Calculated properties

Crystal & Space group & Case & Theory & Remark & Result & measured \\
\hline
LaTiTe$_3$ & C2/m & - & r2SCAN+rVV10 & - & atomic volume 30.0 A^3/atom & - \\
Na$_2$MgPaS$_4$ & P2/m & - & r2SCAN & - & distance to the convex hull 36 meV per atom; E$_{coh}$ per atom 4.46 eV/atom; mass per unit volume 4.12 g/cm³; spin-orbit-corrected formation energy per atom -1.706 eV/atom & - \\
Ru$_5$Ir & P$\bar{6}$2m & 99Ru Mössbauer spectrum & r2SCAN & - & average isomer shift relative to Ru metal -0.02 mm/s & - \\
AgCuPdF$_6$ & P4$_2$nm & - & r2SCAN+U & - & N(E$_F$) 0.21 per eV per atom & - \\
WNi$_5$Rh$_6$ & C2/m & - & r2SCAN & - & average QTAIM charge of W 1.09 e; average QTAIM charge of Ni 0.16 e; average QTAIM charge of Rh -0.31 e & - \\
Cr$_2$N & P$\bar{3}$1m & - & r2SCAN & - & magnetic moment 0.00 μB per atom & - \\
NaYP2S6 & P-1 & - & r2SCAN & - & C11 50.6 GPa; C12 14.4 GPa; C13 16.5 GPa; C22 51.7 GPa; C23 24.2 GPa; C33 59.0 GPa & - \\
Tl$_2$Ra$_3$O$_5$Cl$_2$ & I4/mmm & - & r2SCAN & - & electronic density of states N(E$_F$) with SO coupling 0.07 per eV per atom & - \\
Ca$_2$YGa$_4$ & Immm & - & r2SCAN & - & atomic volume 23.8 A^3/atom & - \\
SrErCuTe$_3$ & Cmcm & - & r2SCAN+rVV10 & - & m$_e$*[100] 0.27 m_e; electron effective mass m$_e$* along the b direction 0.90 m_e; conduction-band effective mass along c 0.92 m_e & - \\
SbF3 & R-3 & - & HSE06 & - & theoretical bandgap energy 5.90 eV & SbF3 (Ama2): optical gap 4.3 eV (UV-vis-NIR absorption edge) \\
Zr$_6$PdSn$_2$ & P$\bar{6}$2m & - & r2SCAN & metallic, and in good metals electrons carry most of the heat & bulk modulus divided by modulus of rigidity 2.14; longitudinal speed of sound 5.05 km/s; shear sound velocity 2.71 km/s; mean sound velocity v$_m$ 3.03 km/s; Debye temperature 321 K; lower limit of lattice thermal conductivity 0.74 W/(m·K) & - \\
Ag$_2$HgGeF$_8$ & P2/m & - & r2SCAN & - & electron effective mass m$_e$* at 3° to [101] 0.44 m_e; electron effective mass m$_e$* along the b direction 0.68 m_e; electron effective mass m$_e$* at 2° to [10$\bar{1}$] 0.73 m_e & - \\
Y4Rh3Pd & P4/mmm & - & r2SCAN & - & C11 155 GPa; C12 85.2 GPa; C13 92.5 GPa; C33 149 GPa; C44 36.2 GPa; C66 32.3 GPa & - \\
V$_4$Mo$_2$Ru$_3$ & P$\bar{3}$m1 & - & r2SCAN & - & V 3d orbital occupancy per atom 3.8; V 3d-band center vs. E$_F$ (occupied states) -2.33 eV; Mo 4d orbital occupancy per atom 5.4; Mo 4d-band center vs. E$_F$ (occupied states) -2.58 eV; Ru 4d orbital occupancy per atom 7.2; Ru 4d-band center vs. E$_F$ (occupied states) -3.24 eV & - \\
Cu$_8$Au$_2$Si & C2/m & - & r2SCAN & - & E$_f$ -0.03 eV/atom & - \\